Computed values

Within DFT-r2SCAN, Ca2PtSe [R-3m] is found to have a ΔEf of -1.48 eV/atom. Within B1WC, Cs2KCo3Se6 [C2/m] is found to have a calculated minimum direct energy gap of 1.884 eV. Cd3SnTe4 [I-42m] was studied in DFT-r2SCAN, where its mh* (harmonic average over directions) equals 0.630 mₑ. Within DFT-PBEsol, Ag5Sn [P-62m] is found to have a bulk modulus B of 107 GPa. CdTi5 [P-6m2] (10 GPa) was studied in LAK, where its atomic volume equals 17.3 Å³/atom. IrNiPb4 [P4/mmm] was studied in DFT-PBEsol, where its calculated energy gap equals 0.00 eV. Ag2AlBTe2Se2 [C2] was studied in DD-r2SCANH, where its calculated energy gap equals 2.21 eV. La2Co2SnSi [P4mm] was studied in DFT-r2SCAN, where its ΔEf equals -0.53 eV/atom. SrCrF6 [P312] (on the lattice of SrMoF6) was studied in DFT-HSE06, where its magnetic moment equals 0.25 Bohr magnetons per atom. Within vdW-DF-C09, Pt2Cu3 [R-3m] is found to have a ΔEf of -0.10 eV/atom. Li4AgAu3Te4 [C2/m] was studied in DFT-PBEsol, where its ΔEf equals -0.43 eV/atom. Li6YLuAs4 [C2/m] was studied in rSCAN (remark: doubtful: it includes the strain energy of another functional's geometry), where its Li3YAs2–Li3LuAs2 mixing energy (P-3m1 endmembers as reference) equals 0.990 meV atom⁻¹. silver tantalate [C2/m] (biaxial ε∥ = -1.6%, (010) plane) was studied in DFT-r2SCAN, where its strain energy Es equals 4.481 meV atom⁻¹ and its mean in-plane stress (negative in compression) equals -3.190 GPa. Within GAM, Ba2Pb2P2O [I4/mmm] is found to have a bulk modulus B of 41 GPa. Within SevenNet-l3i5 (machine-learned potential), NaAgAlF6 [C2] (remark: doubtful) is found to have a Voigt–Reuss–Hill shear modulus of 14.44 GPa, a Hill Young's modulus EH of 38.32 GPa, a Poisson's ratio (Voigt–Reuss–Hill average) of 0.327, a polycrystalline longitudinal sound velocity of 3.950 km s⁻¹, a speed of sound (shear waves, polycrystal) of 2.003 km s⁻¹ and a θD from elastic constants of 277.8 K. BaCoPtP2 [I-4m2] (lattice fixed to that of BaCoNiP2) was studied in vdW-DF2, where its near-Fermi-level density of states (DOS, window half-width ≈ 0.2 eV) equals 0.688 states/eV per atom, its spin polarisation in the vicinity of the Fermi level equals 12.85 % and its max. atomic spin moment ms equals 1.071 μB. Within DFT-r2SCAN, TiMoCN [Pmm2] is found to have an atomic volume of 10.2 Å³/atom. Rh4Bi4Se3S [R3] (+1.6% [11-20] uniaxial strain, lateral dimensions fixed) was studied in MS0, where its calculated energy gap equals 0.44 eV. Mg2NiN2 [C2/m] (biaxial ε∥ = +3%, (001) plane) was studied in vdW-DF-cx, where its near-Fermi-level density of states (DOS, window half-width ≈ 0.2 eV) equals 0.203 states/eV per atom. Within SevenNet-l3i5 (machine-learned potential), TaTiW3 [I4mm] (remark: without LO-TO splitting) is found to have a highest-frequency Γ mode without LO–TO splitting of 230 cm-1. Sc3Bi2Se [C2/m] was studied in DFT-HSE06, where its atomic volume equals 24.6 Å³/atom. Within DFT-PBEsol, CsFeF6 [R-3m] (remark: doubtful: two programs disagree under PBEsol) is found to have a max. atomic spin moment ms of 2.240 μB. Within MS2, IrAlS [Pmn21] is found to have an atomic volume of 16.0 Å³/atom. Ti2Os [P-3m1] was studied in r2SCAN+SOC, where its magnetic moment equals 0.42 Bohr magnetons per atom. Within PET-OMat-S (machine-learned potential), hexagonal InGaO3 [P63/mmc] (-1.5% uniaxial strain along [11-20]) is found to have an atomic volume of 12.0 Å³/atom. Experimentally, unstrained InGaO3 (P63/mmc) has a volume of 11.42 Å³/atom (diffraction). Within DFT-PBEsol, Ge6SSe4Te [P3m1] is found to have a calculated minimum direct energy gap of 0.327 eV. Within DFT-PBEsol, Ti2C [P42/mnm] is found to have a ρ(300 K) of 25.2 micro-ohm cm. Within DFT-HSE06, CoSiP2 [C2] is found to have a near-Fermi-level density of states (DOS, window half-width ≈ 0.4 eV) of 0.339 states/eV per atom. TaSi3C4 [P3m1] was studied in optB88-vdW, where its near-Fermi-level density of states (DOS, window half-width ≈ 0.2 eV) equals 0.309 states/eV per atom. Within HISS, NbRh [P2/m] is found to have a calculated energy gap of 0.00 eV. Measurements on NbRh (L1_0, P4/mmm) find a band gap of 0 eV (a metal, no gap). Within DFT-PBEsol, Y2In3Ga3P8 [P3m1] is found to have a me* of 0.17 mₑ. CuYGe [P63mc] was studied in PET-OMAD-S (machine-learned potential), where its ΔEf equals -0.76 eV/atom.